DFT results

When SrSnO3 (Pnma) is measured, the optical gap is 3.88 eV (298 K, direct allowed transition, undoped, UV-visible absorption). According to DFT-PBEsol, tetragonal SrSnO3 [I4/mcm] has a theoretical band gap of 1.48 eV.
At the PBE+U level, Na6Li2Ni5O10 [Cm] shows a largest spin moment on one atom of 1.080 μB.
At the MACE-MPA-0 (machine-learned potential) level, a two-dimensional (2D) nanosheet of MoTe$_{2}$ (+4.8% uniaxial strain along a shortest lattice vector) shows a lowest optical phonon at the zone centre (negative if imaginary) of 107.6 cm⁻¹.
According to PET-OMat-S (machine-learned potential), Sn$_{2}$PbSi [Pmm2] has a formation energy of 0.23 eV/atom.
According to DFT-PBE, PtCuAl$_{4}$ [P4/mmm] has a formation energy of -0.33 eV/atom.
According to RPBE, WHfO$_{4}$ [Cmmm] (at 8 GPa) has a volume of 12.0 Å³/atom.
At the PET-OMat-S (machine-learned potential) level, PtNiAl$_{3}$ [P3m1] (-1.5% biaxial strain in the (11-20) plane) shows an energy relative to the unstrained cell of 5.980 meV/atom and a mean in-plane stress, positive in tension of -4.354 GPa.
At the DFT-PBEsol level, Nb$_{4}$Pd$_{3}$P$_{8}$ [P$\bar{4}$m2] (at 3 GPa) shows a theoretical band gap of 0.00 eV.
According to AM05, BaCO$_{3}$ [P6$_{3}$/mmc] (remark: doubtful: it includes the strain energy of another functional's geometry) has an energy relative to the Pnma structure of 105.0 meV/atom.
As measured, Nb3Au (Pm-3n) has a = 5.211 Å (W3O type (cP8), polycrystal, X-ray diffraction). At the DFT-PBEsol level, Nb$_{3}$Au [Pm$\bar{3}$n] shows a density of 11.41 g/cm³, a mean distance to the nearest neighbour of 2.663 Å, a lattice constant a of 5.173 Å and a mean distance from the Nb site to its 14 nearest neighbours of 3.006 Å.
According to PET-OMat-S (machine-learned potential), Nb$_{2}$C [R$\bar{3}$m] (remark: without LO-TO splitting) has a highest zone-center phonon of 627 cm-1.
According to DFT-PBEsol, YSc$_{6}$InN$_{8}$ [C2/m] (at 12 GPa) has a volume of 11.2 Å³/atom.
At the PBE+D3(BJ) level, SbSeI [Pnma] (+1.2% biaxial strain in the (100) plane) shows an energy relative to the unstrained cell of 1.223 meV/atom and a mean in-plane stress, positive in tension of 0.541 GPa.
According to DFT (LDA), TiSi [P4/nmm] has a density of states within about 0.2 eV of the Fermi level of 1.087 states/eV per atom.
At the HSEsol level, HfWTi2O8 [Cmmm] (-1% uniaxial strain along [100]) shows a magnetic moment of 0.17 μB/atom.
At the DFT-PBEsol level, Mg6ZnS7 [R-3m] (+2% uniaxial strain along [0001], other dimensions held) shows a hole mass (harmonic mean over directions) of 0.961 m_e, an energy relative to the unstrained cell of 3.109 meV/atom and a uniaxial stress, positive in tension of 2.998 GPa.
At the DFT-PBE level, arsenopyrite FeAsS (remark: doubtful) shows a shortest distance from S to its first shell of neighbours of 2.190 Å and a longest distance from S to its first shell of neighbours of 2.411 Å.
At the PBE0 level, Ag2BiNbO6 [R-3] (remark: doubtful: the step to a band edge, which was taken from another method's bands, may not hold here) shows a theoretical band gap of 1.84 eV.
According to DFT-PBE, AlIn$_{2}$Ga$_{3}$N$_{6}$ [Cm] has a shortest distance from Ga to its first shell of neighbours of 1.930 Å and a longest distance from Ga to its first shell of neighbours of 2.037 Å.
According to DFT-PBE, Ru$_{2}$C$_{3}$ [P6$_{3}$/mmc] has a density of states within about 0.2 eV of the Fermi level of 0.595 states/eV per atom.
At the revTPSS level, Na$_{2}$TaNbO$_{6}$ [P4/mmm] (-4.5% uniaxial strain along [100]) shows a theoretical band gap of 1.73 eV.
At the DFT-PBEsol level, Co$_{3}$Pd$_{2}$ [C2/m] shows a density of 10.58 g/cm³, a mean distance to the nearest neighbour of 2.493 Å, a lattice constant a of 8.171 Å, a lattice constant b of 3.657 Å, a lattice constant c of 5.739 Å and a β of the conventional cell of 134.5 °.
At the optB88-vdW level, TaPtTe$_{4}$ [P2/m] shows a formation energy of -0.21 eV/atom.
At the rev-vdW-DF2 level, HfSnS3Se [P3m1] shows a formation energy of -1.03 eV/atom.
According to DFT-PBEsol, Zr$_{2}$NiZnGe$_{2}$ [Immm] (-1.6% biaxial strain in the (010) plane) has a longest distance from Ni to its first shell of neighbours of 2.972 Å and a strain normal to the (010) plane of 1.272 %.
According to MACE-MPA-0 (machine-learned potential), rocksalt MgSe [Fm$\bar{3}$m] (-1.2% biaxial strain in the (111) plane) has an energy relative to the unstrained cell of 2.588 meV/atom and a mean in-plane stress, positive in tension of -1.696 GPa.
When MnS (α, Fm-3m) is measured, the ordered moment is 5 μB (for Mn, low temperature, neutron diffraction). According to DFT-PBE, MnS [P6$_{3}$/mmc] has a largest spin moment on one atom of 3.936 μB.
In experiments on RbInS2 (C2/c) at ambient pressure, the volume is 29.33 Å³/atom (diffraction). According to MACE-MPA-0 (machine-learned potential), RbInS$_{2}$ [I$\bar{4}$2d] (at 4.5 GPa) has a volume of 27.2 Å³/atom.
At the DFT-PBE level, MgSiN2 [P-6m2] (on the lattice of MgGeN2) (remark: doubtful) shows a density of states within about 0.2 eV of the Fermi level of 0.035 states/eV per atom.
According to DFT-PBEsol, CsO [Immm] has a static dielectric constant of 7.7.
At the WC level, hcp Cd shows a resistivity times mean free path, ρλ (in the basal plane) of 12.60 10⁻¹⁶ Ω m² and a resistivity times mean free path, ρλ (along c) of 10.95 10⁻¹⁶ Ω m².
According to DFT-PBEsol, B2 CoFe [Pm$\bar{3}$m] (remark: without LO-TO splitting) has a highest zone-center phonon of 257 cm-1.